DFT results

compound; space group; system; experiment; method; remark; result
Br2Pt; C2/m, no. 12; -; Br2Pt (phase not stated): formation enthalpy -82 kJ/mol, or -0.283 eV/atom (298 K); rev-vdW-DF2; -; formation energy per atom -0.1 eV per atom
Li2CrO4; Ccce; no spin; -; r²SCAN+rVV10; -; calculated smallest valence-to-conduction band separation at the same k-point 2.47 eV
As4Cu3La3; I-43d, no. 220; -; -; r²SCAN+rVV10; -; calculated smallest valence-to-conduction band separation at the same k-point 0.73 eV
scheelite-type BiF4Li; -; -; -; DFT-HSE06; -; magnetic moment per atom 0.0 μ_B/atom
Au2Gd2InLa; P-3m1, no. 164; -; -; DFT-r2SCAN; -; volume per atom 26 Å³/atom
AgCl6K2Mn; I4/m, no. 87; -; -; r²SCAN+U; -; "highest magnetic moment on any atom 4.18 μB; saturation magnetization 0.19 T; absolute spin polarisation at the Fermi level 100 %; energy change from FM to the most stable non-FM ordering 55 meV per magnetic atom"
CSU3; Cmcm, no. 63; -; -; DFT-r2SCAN; the crystal is unstable; −ΔE for reaction with Fe(s) 0.04 eV per atom
CuCoF6; C2/c; -; -; r²SCAN+U; -; "highest magnetic moment on any atom 3.07 μB; saturation magnetization 0.26 T"
Ac2MgSb4; P-4m2, no. 115; -; -; DFT-r2SCAN; -; volume per atom 33 Å³/atom
AuCs4Sb; I4_1/amd, no. 141; -; -; DFT-PBE; -; "calculated density 3.91 g cm⁻³; E_hull (compound itself excluded from the hull) -8 meV/atom; energy of cohesion 1.80 eV per atom"
Li4SbS2Br3; P21/m; compare: mixture; -; RPBE; -; "RPBE equilibrium volume 32.60 Å³/atom; RPBE formation energy -1.151 eV per atom"
InLiLuPt; F-43m, no. 216; -; -; r²SCAN with spin-orbit coupling; -; average spin splitting at the Fermi level (r2SCAN) 90 meV
Cr2NaO3; R-3m, no. 166; -; -; DFT-r2SCAN; -; magnetic moment per atom 0.0 μ_B/atom
RuScZn; Cmcm, no. 63; -; -; DFT-r2SCAN; -; magnetic moment per atom 0.1 μ_B/atom
FeO2; Pca2_1, no. 29; -; FeO2 (P1): volume 14.21 Å³/atom (diffraction); r²SCAN+U; -; volume per atom 9 Å³/atom
Ba2HfO6Si; Fm-3m, no. 225; -; -; PBE0; -; magnetic moment per atom 0.0 μ_B/atom
double perovskite MgO6Sr2Te; I4/m, no. 87; -; -; AFQMC on cohesion (with the RPA's size correction); -; "atomisation energy per atom calculated with AFQMC 4.94 eV per atom; relative correlation contribution to the cohesive energy 41 %"
AuGaTe4Zn2; I-42m, no. 121; -; -; r²SCAN+rVV10; -; "calculated density 6.55 g cm⁻³; E_hull (compound itself excluded from the hull) 32 meV/atom; energy of cohesion 2.90 eV per atom"
FeGdO5Ti; Pbam, no. 55; -; -; r²SCAN+U; -; "calculated density 6.03 g cm⁻³; E_hull (compound itself excluded from the hull) 9 meV/atom"
C5H3NCl4; P1; -; -; r²SCAN+D4; -; calculated band gap 3.3 eV
Cu2La2O5; I4_1/amd, no. 141; -; -; DFT-r2SCAN; -; "highest magnetic moment on any atom 0.54 μB; saturation magnetization 0.00 T; energy change from FM to the most stable non-FM ordering -71 meV per magnetic atom"
CsO3Pa; Pm-3m, no. 221; -; -; DFT-r2SCAN; -; calculated band gap 3.2 eV
CaHg2Sb; Cmcm; -; -; r²SCAN+rVV10; -; formation energy per atom -0.5 eV per atom
At4Ba4ClN; I222, no. 23; -; -; r²SCAN+rVV10; -; volume per atom 42 Å³/atom
Br2IW; Amm2, no. 38; -; -; HSE06+D3; -; magnetic moment per atom 0.0 μ_B/atom
LiMgO4V; Cmcm, no. 63; -; -; DFT-r2SCAN; -; "calculated density 3.24 g cm⁻³; E_hull (compound itself excluded from the hull) -5 meV/atom; energy of cohesion 5.50 eV per atom"
AcNbO6Ra2; C2/m, no. 12; -; -; DFT-HSE06; -; magnetic moment per atom 0.0 μ_B/atom
YMgCu4; F-43m; -; -; DFT-PBE; -; "calculated density 6.43 g cm⁻³; E_hull (compound itself excluded from the hull) -33 meV/atom; energy of cohesion 3.54 eV per atom; N(EF) 0.42 per eV per atom"
I2O6Ra; C2/c, no. 15; -; -; DFT-PBE; -; "calculated density 5.09 g cm⁻³; energy of cohesion 3.54 eV per atom"
B3Gd2; Cmcm, no. 63; -; -; DFT-r2SCAN; -; calculated band gap 0.0 eV
SSr2Te; R-3m, no. 166; -; -; DFT-r2SCAN; -; magnetic moment per atom 0.0 μ_B/atom
Ga2O3; Pnma, no. 62; -; Ga2O3 (C2/m): formation enthalpy -1080 kJ/mol (298 K); r²SCAN+U; -; formation energy per atom -2.0 eV per atom